{"formula": "Bi2Mn2O3Se2", "sg": "#139", "case": "+2% uniaxial strain along [100]", "xc": "LDA", "remark": "not the ground state", "DOS near EF (about ±0.2 eV) [states/eV per atom]": 0.418, "near-EF spin polarization [%]": -4.73, "largest local magnetic moment (spin contribution) [Bohr magnetons]": 3.677}
{"formula": "PbTiO3 (lead titanate)", "sg": "#99", "xc": "LDA", "volume [Å^3/atom]": 12.0, "experimental value": "volume 12.63 Å³/atom (diffraction)"}
{"formula": "Cd8S2Se3Te3", "sg": "Pm", "xc": "PBE", "ΔEf [eV atom⁻¹]": -0.54}
{"formula": "Ti3SnO8", "sg": "#12", "case": "+2.4% biaxial strain in the (001) plane, other dimensions held", "xc": "PET-OMat-S (machine-learned potential)", "total energy per atom referenced to zero strain [meV per atom]": 17.96, "mean in-plane normal stress in the tension-positive convention [GPa]": 10.24}
{"formula": "Li12Ga4SO11", "sg": "Amm2", "xc": "PBEsol", "remark": "without LO-TO splitting", "highest phonon wavenumber at q = 0 (without LO–TO splitting) [cm-1]": 693}
{"formula": "Pd (palladium)", "sg": "#225", "xc": "PBE+SOC", "volume [Å^3/atom]": 15.2, "experimental value": "volume 14.71 Å³/atom (diffraction)"}
{"formula": "SrAl2ZrO6", "sg": "R32", "xc": "r2SCAN", "ΔEf [eV atom⁻¹]": -3.34}
{"formula": "B2 MgAg", "sg": "#221", "case": "at 8 GPa", "xc": "PBEsol", "volume [Å^3/atom]": 16.2, "experimental value": "MgAg (Pm-3m) at ambient pressure: volume 16.85 Å³/atom (diffraction)"}
{"formula": "SiSSe", "sg": "#156", "xc": "PBE0@PBE", "calculated band gap Eg [eV]": 1.97}
{"formula": "cubic diamond (carbon)", "case": "-3% biaxial strain in the (001) plane", "xc": "MEAM (force field)", "volume [Å^3/atom]": 5.5, "experimental value": "unstrained C (Fd-3m): volume 5.67 Å³/atom (283 K, diffraction)"}
{"formula": "OsCoNiSi6", "sg": "#156", "xc": "MACE-MPA-0 (machine-learned potential)", "ΔEf [eV atom⁻¹]": -0.35}
{"formula": "cubic VFeSb", "xc": "LDA", "volume [Å^3/atom]": 15.2}
{"formula": "ordered GaSe0.5S0.5", "case": "two-dimensional crystal", "xc": "PBEsol", "mean in-plane stiffness (2D Young's modulus) [N/m]": 77.00}
{"formula": "Ca2Mn2N", "sg": "P4/mmm", "case": "+0.5% biaxial strain in the (001) plane", "xc": "PBEsol", "remark": "doubtful: differences from other cells or methods may come from unequal k-meshes, smearings or other settings", "largest local magnetic moment (spin contribution) [Bohr magnetons]": 3.874}
{"formula": "SrHg", "sg": "#63", "xc": "PBEsol", "DOS near EF (about ±0.2 eV) [states/eV per atom]": 0.936, "mean carrier speed at the Fermi energy [10⁵ m/s]": 3.530}
{"formula": "Ge2SbGaTe5", "sg": "#156", "case": "+0.8% biaxial strain in the (0001) plane", "xc": "rev-vdW-DF2", "strain component in the direction normal to (0001) [%]": -0.921}